First-principles data

With DFT-PBEsol, we obtain for CuBa2P2 in Cmc21 an electronic density of states near the Fermi level (within about 0.2 eV) of 0.618 states/eV per atom.
Calculations on MnFe2MgN in P4/mmm with SOGGA yield a net magnetization of 0.8 Bohr magnetons per atom.
When WS2 (phase not stated) is measured, the band gap is 1.4 eV (n-type, approximate value). Calculations on tungsten disulfide in R-3m with HSE06+D3(BJ) yield a theoretical band gap of 0.0 eV.
With DFT (r2SCAN), we obtain for AlBiZnSeTe3 in P1 (remark: doubtful) a hole effective mass (harmonic mean over directions) of 0.363 mₑ.
With DFT (LDA), we obtain for Cu3AgPb2Te6 in P1 (+3% uniaxial strain along [001], other dimensions held) an electronic density of states near the Fermi level (within about 0.4 eV) of 0.567 states/eV per atom.
With AM05+SOC, we obtain for Pd2CoFe3 in C2/m a net magnetization of 1.7 Bohr magnetons per atom.
Calculations on PtCoFe2La2B4 in C222 (uniaxial [001] strain of +1.5%) with DFT (r2SCAN) yield an a of 5.241 Å, a unit cell dimension b of 10.17 Å, a c-axis length of 5.334 Å, a D_calc of 8.026 g/cm3, an average nearest-neighbor distance of 2.209 Å and a shortest B–X distance (X in the first shell) of 1.942 Å.
With DFT-PBEsol, we obtain for IrMnSrAs2 in F222 (uniaxial [001] strain of +0.8%) a mean atomic volume of 19 Å³ per atom.
Calculations on HgCdSeTe in P3m1 with PET-MAD-S 1.6 (machine-learned potential) yield a mean atomic volume of 32 Å³ per atom.
Calculations on BiZnPd5 in P4/mmm (+3% (001) biaxial strain, out-of-plane dimension fixed) with DFT (LDA) (remark: doubtful) yield an electronic density of states near the Fermi level (within about 0.2 eV) of 0.641 states/eV per atom.
Calculations on YNaRbCsCl6 in F-43m ((001)-plane biaxial strain: -2.4%) with DFT (LDA) yield a mean atomic volume of 26 Å³ per atom.
Calculations on Ga3IrZr2 in R-3m with DFT-PBEsol yield an electronic density of states near the Fermi level (within about 0.2 eV) of 0.604 states/eV per atom.
Calculations on NiMoTi2 in P4/mmm with DFT-PBEsol yield a Debye temperature from elastic constants of 360.1 K.
Experimentally, unstrained Y2O3 (Ia-3) has a volume of 15.07 Å³/atom (298 K, diffraction). Calculations on B-type yttria ((010)-plane biaxial strain: +1.5%) with PET-MAD-S 1.6+D3(BJ) (machine-learned potential) yield a mean atomic volume of 14 Å³ per atom.
With DD-r2SCANH, we obtain for carbon ditelluride in Pbcn a theoretical band gap of 2.0 eV.
With DFT-PBEsol, we obtain for Cs2InBiBr6 in Fm-3m (-1% biaxial strain in the (001) plane) an E(ε) − E(0) of 1.333 meV per atom and an average in-plane stress (σxx + σyy)/2 (tensile > 0) of -0.513 GPa.
Calculations on RuRbS2 in C2/c (at 4.5 GPa) with DFT-PBEsol yield a mean atomic volume of 22 Å³ per atom.
Calculations on Pd4Co in I4/m (spin-restricted) with WC yield an electronic density of states near the Fermi level (within about 0.4 eV) of 2.019 states/eV per atom.
Calculations on TiMoRu2 in P4/mmm (+1.6% biaxial strain in the (100) plane, other dimensions held) with AM05 yield a theoretical band gap of 0.0 eV.
With hybrid DFT (HSE06), we obtain for Ga2Sr6O in Fm-3m a theoretical band gap of 0.0 eV.
With PET-OMAD-S (machine-learned potential), we obtain for Si5CSn4 in R3m an enthalpy of formation of 0.4 eV atom⁻¹.
With AM05, we obtain for WVTi3N5 in R3m an electronic density of states near the Fermi level (within about 0.2 eV) of 0.496 states/eV per atom.
Calculations on silicon pyrophosphate in P63/m ((0001)-plane biaxial strain: -1%) with HSE06@PBE yield a theoretical band gap of 8.2 eV.
Calculations on PbSbSe2I in C2/m (at 3 GPa) with hybrid DFT (HSE06) yield an a of 14.07 Å, a unit cell dimension b of 4.096 Å, a c-axis length of 10.51 Å, a D_calc of 6.733 g/cm3, an average nearest-neighbor distance of 2.824 Å and a shortest I–X distance (X in the first shell) of 3.138 Å.
With PET-OMat-S (machine-learned potential), we obtain for Ni2Pt3Co2 in I4mm a mean atomic volume of 13 Å³ per atom.
Calculations on Al2TeO6 in P-31m ((11-20)-plane biaxial strain: -3%) with DFT (LDA) yield an effective mass of electrons of 0.38 mₑ.
Calculations on MgZn4O5 in Immm (+1% biaxial strain in the (001) plane) with DFT-PBEsol yield an effective mass of electrons of 0.20 mₑ.
Calculations on ZnCuCaGe2 in I-4m2 with r2SCAN+SOC yield an electronic density of states near the Fermi level (within about 0.2 eV) of 0.184 states/eV per atom.
Calculations on Ga3Al3S6TeSe2 in Cm ((001)-plane biaxial strain: +3%) with r2SCANh yield a theoretical min. direct gap of 1.690 eV.
Calculations on AlIn7N4P4 in P3m1 with DFT (LDA) (remark: doubtful: it includes the strain energy of another functional's geometry) yield an enthalpy of formation of -0.2 eV atom⁻¹.
Calculations on PtNb7 in R-3m with HSEsol yield an electronic density of states near the Fermi level (within about 0.4 eV) of 0.622 states/eV per atom.
With MACE-MPA-0 (machine-learned potential), we obtain for HfZrTi2N4 in R3m (at 6 GPa) a mean atomic volume of 11 Å³ per atom.